| compound | space group | system | experiment | functional | remark | atomic volume [Å³ per atom] |
|---|---|---|---|---|---|---|
| Ag4Au4Al | Cm | (001) in-plane biaxial strain of +1% | - | DFT-HSE06 | - | 17.4 |
| KAuH3 | I4/mmm | - | - | DFT-r2SCAN | - | 14.3 |
| RuCo3Ni4Ge4 | P3m1 | - | - | DFT-PBEsol | - | 11.7 |
| CH7N7O4 | Pc | - | volume = 9.59 Å³/atom (293 K, diffraction) | rVV10 | doubtful: the cell isn't fully relaxed | 9.1 |